Simulation summary

double perovskite Ba₂FeMoO₆; r2SCAN meta-GGA; maximum atomic magnetic moment μ_max 3.74 μ_B; saturation magnetic polarisation Js 0.36 T; absolute value of the spin polarization at EF 100 %; E(lowest non-FM order) − E(FM) 34 meV per magnetic atom [measured: ordered moment 4.1 μB (for Fe, 10 K, neutron powder diffraction), saturation moment per atom 0.37 μB (polycrystal, 8 K, SQUID magnetometry)]
Pt₂CoGa in I4/mmm; r2SCAN meta-GGA; maximum atomic magnetic moment μ_max 2.04 μ_B; saturation magnetic polarisation Js 0.46 T; absolute value of the spin polarization at EF 6 %; E(lowest non-FM order) − E(FM) 95 meV per magnetic atom
thortveitite-type Mn₂As₂O₇; r²SCAN+U+rVV10; maximum atomic magnetic moment μ_max 4.23 μ_B; saturation magnetic polarisation Js 0.00 T; E(lowest non-FM order) − E(FM) -6 meV per magnetic atom
LiCuFe₄O₈ in R3m; r2SCAN meta-GGA; maximum atomic magnetic moment μ_max 3.85 μ_B; saturation magnetic polarisation Js 0.97 T; absolute value of the spin polarization at EF 19 %; E(lowest non-FM order) − E(FM) -183 meV per magnetic atom
Mn₂FeO₆ in P2; r²SCAN+U; maximum atomic magnetic moment μ_max 3.96 μ_B; saturation magnetic polarisation Js 0.65 T; E(lowest non-FM order) − E(FM) -30 meV per magnetic atom
Fe₃Cr₂O₆ in P1̄; r²SCAN+U; maximum atomic magnetic moment μ_max 3.39 μ_B; saturation magnetic polarisation Js 0.00 T; E(lowest non-FM order) − E(FM) -16 meV per magnetic atom
KV₂Se₄ in P1̄; DFT (PBE); maximum atomic magnetic moment μ_max 1.43 μ_B; saturation magnetic polarisation Js 0.00 T; E(lowest non-FM order) − E(FM) 0.0 meV per magnetic atom
Ta₂Co₅Ir in P4/mmm; r2SCAN meta-GGA; maximum atomic magnetic moment μ_max 1.39 μ_B; saturation magnetic polarisation Js 0.43 T; absolute value of the spin polarization at EF 79 %; E(lowest non-FM order) − E(FM) 11 meV per magnetic atom